Simulation summary

crystal & space group & system & functional & V/N [Å^3/atom] & experimental value \\
\hline
MgZrS2 & P3m1, No. 156 & - & r²SCAN & 18 & - \\
CoPdP6 & C2/m, No. 12 & - & r²SCAN & 16 & - \\
ZnSi4P4Br2 & Pm & - & r2SCAN+rVV10 & 22 & - \\
NiCuBe2 & Fm-3m & - & r²SCAN & 9 & - \\
Na7O2Cl3 & I4/mmm, No. 139 & - & r²SCAN & 19 & - \\
GdRuO3 & Pnma & - & r²SCAN & 12 & - \\
Rb2PbThF8 & Pm, No. 6 & - & r²SCAN & 17 & - \\
Nd2O3 & P-3m1, No. 164 & spin-unpolarized & PBE & 16 & Nd2O3 (P321): volume 15.35 Å³/atom (diffraction) \\